DFT results

We ran HSE12s on IrSiGe (space group Pmn21) and found that its average DOS within approximately ±0.4 eV of the Fermi level is 0.268 states/eV per atom and its energy of mixing ΔE_mix (reference states: IrGe2 and IrSi2, both in space group Pnnm) is -9.410 meV atom⁻¹.

When delta1-MoN ([11-20]–[0001] shear strain: +2.4%) is calculated with r2SCAN meta-GGA, the average DOS within approximately ±0.2 eV of the Fermi level is 0.539 states/eV per atom, the mean carrier speed at the Fermi energy is 6.295 10⁵ m/s, the E_strained − E_unstrained is 2.030 meV atom⁻¹ and the shear stress τ is 2.864 GPa.

We ran rVV10 on Zr3STe3Se2 (space group P1) and found that its calculated VBM–CBM gap is 0.00 eV.

We ran r2SCAN meta-GGA on Hg2Ag3 (space group C2/m) and found that its minimum optical phonon frequency ω_min at the Γ point (imaginary modes negative) is 57.68 cm^-1.

When Ni3Ca (space group R-3m) is calculated with PBEsol+U, the average DOS within approximately ±0.2 eV of the Fermi level is 0.973 states/eV per atom and the mean carrier speed at the Fermi energy is 2.746 10⁵ m/s.

We ran r2SCAN meta-GGA on InGaBAlSb4 (space group Pm) and found that its D_calc is 5.321 g/cm³, its ⟨d_NN⟩ is 2.509 Å, its cell length a is 7.404 Å, its lattice constant b is 4.248 Å, its lattice parameter c is 7.482 Å and its conventional-cell β is 109.9 deg.

We ran PET-OMat-S (machine-learned potential) on RuGa2 (space group Fddd) and found that its volume per atom is 14.5 Å³ per atom.

We ran HSE06 hybrid DFT on IrCo5Sc2B4 (space group Cmmm) and found that its transverse wave speed c_T in a polycrystalline solid is 4.337 km s⁻¹ and its elastic-constant Debye temperature T_D is 655.1 K.

We ran r2SCAN meta-GGA on ZrPdGe2 (space group P4/nmm) and found that its ρ(300 K) is 41.5 μΩ cm.

We ran rigid-ion Morse (force field) on Ba3NiO4 (space group R-3c) (+1.2% uniaxial strain along [11-20]) and found that its volume per atom is 19.0 Å³ per atom.

We ran GGA-PBEsol on PdCaN (space group P42/mmc) and found that its phonon resistivity ρ_ph perpendicular to c at T = 300 K is 4.283 μΩ cm, its c-axis electron-phonon resistivity at 300 K is 121.9 μΩ cm, its electron-phonon coupling constant λ is 0.126 and its mean free path l_e of conduction electrons at 300 K is 22.53 nm.

We ran PET-OMat-S (machine-learned potential) on LiNbO3-type MgSiO3 (remark: without LO-TO splitting) and found that its ω_max(Γ) is 813 cm^-1. Measurements on MgSiO3 (R-3) find a highest zone-centre phonon of 802 cm⁻¹ (powder, 293 K, Raman spectroscopy).